First-principles data

## TaSn (#194)
DFT-PBEsol results
near-Fermi-level density of states (DOS, window half-width ≈ 0.2 eV): 1.128 states/eV per atom
average Fermi velocity: 3.003 10⁵ m/s

## IrPdGeSi (Pm), -1.2% biaxial strain in the (100) plane
DFT (LDA) results
near-Fermi-level density of states (DOS, window half-width ≈ 0.2 eV): 0.212 states/eV per atom
strain energy per atom: 4.268 meV/atom
mean in-plane stress (negative in compression): -3.785 GPa

## In₂GaSe₂S₂ (#156), under an applied pressure of 4 GPa
DFT (LDA) results
near-Fermi-level density of states (DOS, window half-width ≈ 0.2 eV): 0.439 states/eV per atom

## NbAg (#65)
DFT-PBE results
near-Fermi-level density of states (DOS, window half-width ≈ 0.2 eV): 0.772 states/eV per atom
average Fermi velocity: 5.344 10⁵ m/s

## LiGd2ZnIn2 (P-6m2)
WC results
near-Fermi-level density of states (DOS, window half-width ≈ 0.2 eV): 0.613 states/eV per atom
spin polarization around the Fermi energy: -26.97 %
max. atomic spin moment ms: 7.533 μB

## Ga₂Al₂N₃Sb (#6)
rSCAN results
near-Fermi-level density of states (DOS, window half-width ≈ 0.2 eV): 0.089 states/eV per atom

## TaSi₃C₄ (#156)
r²SCAN+rVV10 results
near-Fermi-level density of states (DOS, window half-width ≈ 0.2 eV): 0.278 states/eV per atom

## YNbPtZn (#6)
revPBE results
near-Fermi-level density of states (DOS, window half-width ≈ 0.2 eV): 0.896 states/eV per atom
average Fermi velocity: 2.477 10⁵ m/s

## NiFe (C2/m), +1.6% uniaxial strain along [001]
DFT-PBEsol results
near-Fermi-level density of states (DOS, window half-width ≈ 0.2 eV): 0.887 states/eV per atom
average Fermi velocity: 3.017 10⁵ m/s
spin polarization around the Fermi energy: -60.84 %
max. atomic spin moment ms: 2.609 μB
measured: unstrained NiFe (alloy, Fm-3m): ordered moment = 2.6 μB (for Fe, neutron diffuse scattering)

## Cs2SBrF6 (Fm-3m)
DFT-PBEsol results
near-Fermi-level density of states (DOS, window half-width ≈ 0.2 eV): 0.398 states/eV per atom

## NbZrTaSe6 (P3m1)
DFT-r2SCAN results
near-Fermi-level density of states (DOS, window half-width ≈ 0.2 eV): 0.331 states/eV per atom

## CdTe (#194)
PW91 results
near-Fermi-level density of states (DOS, window half-width ≈ 0.2 eV): 0.202 states/eV per atom
average Fermi velocity: 4.636 10⁵ m/s

## PdAu (#166), biaxial ε∥ = +1%, (0001) plane
SCAN results
near-Fermi-level density of states (DOS, window half-width ≈ 0.2 eV): 0.612 states/eV per atom
average Fermi velocity: 5.224 10⁵ m/s

## HfSTe (#164)
PBE+D3(BJ) results
near-Fermi-level density of states (DOS, window half-width ≈ 0.2 eV): 0.388 states/eV per atom

## V₆AlSb (#200), biaxial ε∥ = -3%, (111) plane
DFT-PBE results
near-Fermi-level density of states (DOS, window half-width ≈ 0.2 eV): 1.274 states/eV per atom
mean in-plane stress (negative in compression): -6.037 GPa

## LiCd₇ (#187)
DFT-PBEsol results
near-Fermi-level density of states (DOS, window half-width ≈ 0.2 eV): 0.284 states/eV per atom

## delta-HfN
AM05 results
near-Fermi-level density of states (DOS, window half-width ≈ 0.2 eV): 0.298 states/eV per atom
average Fermi velocity: 11.10 10⁵ m/s

## PtSeTe, sheet, -0.5% biaxial strain in its plane
DFT (LDA) results
near-Fermi-level density of states (DOS, window half-width ≈ 0.2 eV): 0.307 states/eV per atom

## HfMoCSi (#160), in the NbMoCSi lattice
DFT-PBEsol results
near-Fermi-level density of states (DOS, window half-width ≈ 0.2 eV): 0.605 states/eV per atom
average Fermi velocity: 3.864 10⁵ m/s

## InAuO (P4/mmm)
DFT-r2SCAN results
remark: doubtful: it relaxed to a cell whose proportions differ from the given one's by over 8%
near-Fermi-level density of states (DOS, window half-width ≈ 0.2 eV): 0.265 states/eV per atom
average Fermi velocity: 5.565 10⁵ m/s

## Pt₂AuAg (#25), in the Ni₂AuAg lattice
DFT-PBEsol results
near-Fermi-level density of states (DOS, window half-width ≈ 0.2 eV): 0.460 states/eV per atom
average Fermi velocity: 6.410 10⁵ m/s

## Co₃Cu (#164), biaxial ε∥ = +1.5%, (112̄0) plane
SCAN results
near-Fermi-level density of states (DOS, window half-width ≈ 0.2 eV): 0.551 states/eV per atom
spin polarization around the Fermi energy: -52.47 %
max. atomic spin moment ms: 1.824 μB

## B2 NiMn (Pm-3m)
DFT-r2SCAN results
near-Fermi-level density of states (DOS, window half-width ≈ 0.2 eV): 0.561 states/eV per atom
average Fermi velocity: 4.326 10⁵ m/s
spin polarization around the Fermi energy: -44.55 %
max. atomic spin moment ms: 3.663 μB

## ordered GeS₁.₅Se₀.₅ (#156)
DFT-r2SCAN results
near-Fermi-level density of states (DOS, window half-width ≈ 0.2 eV): 0.105 states/eV per atom